Computed values

Q: What does r²SCAN give for a (001)-oriented surface of YNiRuGe2 in I-4m2 (non-spin-polarized)?
A: The surface energy per unit area is 1.35 J/m².

Task: estimate the VASP (PBEsol) result for WS2, doped with 10^20.46 cm⁻³ Nb, grown at 1100 °C with anion share 0.92 (remark: an upper limit).
Answer: log10 of the compensating charge density in cm⁻³ 12

Measurements on BP (F-43m) find a formation enthalpy of -115 kJ/mol (give or take 0.024, from β-rhombohedral boron and white phosphorus, at 298 K, by fluorine combustion calorimetry).
Q: What does r²SCAN give for zinc-blende BP in F-43m?
A: The E_form is -0.48 eV per atom.

Q: What does r²SCAN give for a (112)-oriented surface of ThIrSi3 in I4mm?
A: The surface energy per unit area is 1.40 J/m².

Task: estimate the GGA-PBE result for a (100)-oriented surface of Cs7Li2(PO4)2 in P-1.
Answer: vacuum work function 2.08 eV

Q: What does r2SCAN+rVV10 give for Na2BaPbS4 in I-42m?
A: The V/N is 26.7 A^3/atom.

Q: What does rev-vdW-DF2 give for CsLiWO4 in F-43m?
A: The density is 4.23 g/cm3 and the decomposition energy ΔEd (compound minus competing phases) is 12 meV atom⁻¹.

Q: What does VASP (PBEsol) give for ZnTe:Sb ([Sb] = 10^18.02 cm⁻³, growth temperature 550 °C, anion share 1)?
A: The log10 hole carrier concentration (cm-3) is 18.27, the acceptor binding energy is 0.0632 eV and the solute supersaturation Δμ is 0.742 eV.

Task: estimate the GGA-PBE result for a (001)-oriented surface of TlCu2S2 in I4/mmm (different surface termination).
Answer: surface energy per unit area 0.30 J/m²

Task: estimate the the Bethe-Salpeter equation (on r2SCAN's bands) result for HfBrCl in P-3m1.
Answer: BSE-calculated electron–hole binding energy of the lowest-lying spin-singlet exciton 0.188 eV, energy of the first bright exciton relative to the lowest singlet exciton 32 meV, energy of the first non-dark singlet exciton relative to the lowest singlet 32 meV, total oscillator strength per unit volume of the lowest-energy bright exciton 1.29 per nm³, oscillator strength f of the lowest-energy bright exciton, maximized over light polarization 1.9 per nm³ and ΔEST 128.2 meV

Q: What does r2SCAN+rVV10 give for ThTeS in Pnma?
A: The V/N is 26.3 A^3/atom.

Q: What does r²SCAN give for CsCl-type ScMg (remark: the magnetic order is undecided)?
A: The maximum magnetic moment on an individual atom is 0.19 Bohr magnetons, the μ_0M_s is 0.00 T, the absolute value of the spin polarization at EF is 0.0 % and the energetic preference for ferromagnetism over the lowest-lying alternative ordering is -1.4 meV per magnetic atom.

Measurements on the (110) surface of Al (Fm-3m) find a work function of 4.28 eV (fcc, (110) face).
Task: estimate the GGA-PBE result for a (110)-oriented surface of aluminum.
Answer: vacuum work function 3.98 eV

Q: What does r2SCAN, against HSE06's band edges give for a N atom occupying an O lattice site in aluminum tetraoxycarbide in Cmc21?
A: The defect donor level below the conduction band edge is 4.66 eV, the height of the impurity acceptor level above the valence-band edge is 2.30 eV and the depth ΔE of the deepest defect level from the closer of Ec and Ev is 2.30 eV.

Q: What does GGA-PBEsol give for Th3Pd4Cu4 in Immm?
A: The total magnetic moment per atom is 0.00 Bohr magnetons per atom.

Q: What does r2SCAN, for its lowest face give for CaLu2CF4 in R-3m?
A: The surface energy is 0.35 J/m².